Simulation summary

We ran MN15-L on Mg4CdHgS6 [P1, No. 1] (remark: doubtful) and found that its directionally averaged hole effective mass (harmonic mean) is 1.158 m_e. We ran PBEsol on MgCd2SSe2 [Cm, No. 8] and found that its directionally averaged hole effective mass (harmonic mean) is 0.323 m_e, its Hill shear modulus is 15.94 GPa, its E_Hill is 43.47 GPa, its polycrystalline Poisson's ratio ν (Hill average) is 0.364 and its longitudinal acoustic velocity (polycrystalline average) is 4.008 km s⁻¹. We ran r2SCAN on Fr2NiF6 [Fm-3m] (+0.75% biaxial strain in the (001) plane) and found that its directionally averaged hole effective mass (harmonic mean) is 2.942 m_e. In experiments on unstrained CuMnO2 (triclinic low-temperature crednerite (C-1 setting), P-1), the ordered moment is 3.03 μB (for Mn, 4 K, neutron powder diffraction). We ran r2SCAN on CuMnO2 [P-1, No. 2] (+2% uniaxial deformation along [100], cell otherwise fixed) and found that its directionally averaged hole effective mass (harmonic mean) is 2.257 m_e, its maximum spin magnetic moment on a single atom is 3.724 Bohr magnetons and its uniaxial stress σ (positive in tension) is 4.977 GPa. We ran r²SCAN+SOC on Ti2RuNiBi2 [I-42d, No. 122] ((001)-plane biaxial strain: +1.6%) and found that its directionally averaged hole effective mass (harmonic mean) is 0.691 m_e, its energy difference ΔE with respect to the unstrained lattice is 6.473 meV atom⁻¹ and its average in-plane stress (tensile positive) is 3.302 GPa. When Ag3NO3Se [R3c, No. 161] (+1.5% uniaxial deformation along [1-100], cell otherwise fixed) is calculated with PBEsol (remark: doubtful), the directionally averaged hole effective mass (harmonic mean) is 1.379 m_e. In the lab, unstrained SiC (6H, P63mc) shows a hole mass of 1 m_e (single overall value). We ran LDA on 15R-SiC [R3m] (+0.8% uniaxial strain along [1-100]) and found that its directionally averaged hole effective mass (harmonic mean) is 0.635 m_e. When α-trizinc diphosphide [P42/nmc, No. 137] (+2.4% uniaxial deformation along [001], cell otherwise fixed) is calculated with r2SCAN, the directionally averaged hole effective mass (harmonic mean) is 0.236 m_e, the energy difference ΔE with respect to the unstrained lattice is 3.106 meV atom⁻¹ and the uniaxial stress σ (positive in tension) is 2.574 GPa.